{"compound": "Sr2SnO4", "space_group": "P42/ncm", "system": "W substituting for Sn, 1 in 4", "observed": "undoped Sr2SnO4 (Cmce): optical gap 4.6 eV (roughly, at an unstated temperature, by optical absorption)", "method": "r2SCAN+rVV10", "computed widest gap near the Fermi level [eV]": 2.937, "computed gap between filled and empty levels [eV]": 0.211}
{"compound": "LaTaSi3", "system": "(11-20)-oriented slab, around 9 Å in thickness, indices relative to the ordered structure's axes, outermost Si exchanged for Sn", "method": "N12", "work function [eV]": 3.82}
{"compound": "RuIrCo2Zn12", "space_group": "Fmm2", "method": "vdW-DF-cx", "density of states within about 0.4 eV of the Fermi level [states/eV per atom]": 0.439}
{"compound": "Sc6Sn2O(0001) surface", "space_group": "P-3m1", "system": "20.4-Å-thick slab", "method": "LDA", "density of states within about 0.2 eV of the Fermi level [states/eV per atom]": 1.291}
{"compound": "Sr2Pt3PdAl4", "space_group": "P-4m2", "system": "neutral Pt-site vacancy (4-fold site), 30-site supercell, all Δμ = 0 relative to the elemental phases", "method": "HSE06", "remark": "doubtful: it includes the strain energy of another functional's geometry", "defect formation energy [eV]": 2.61}
{"compound": "Ca2LaY(110) surface", "space_group": "P4mm", "system": "7.9-Å-thick slab", "method": "HSE06", "density of states within about 0.2 eV of the Fermi level [states/eV per atom]": 0.927}
{"compound": "Co6Hf2ZrSi6", "space_group": "C2/m", "system": "neutral Zr on the Hf site, supercell of 30 atoms", "method": "SG4", "density of states within about 0.4 eV of the Fermi level [states/eV per atom]": 0.569}
{"compound": "Ca3HfZr2N6(100) surface", "space_group": "C2/m", "system": "7.0-Å-thick slab", "method": "r2SCAN+rVV10", "electron affinity [eV]": 2.24}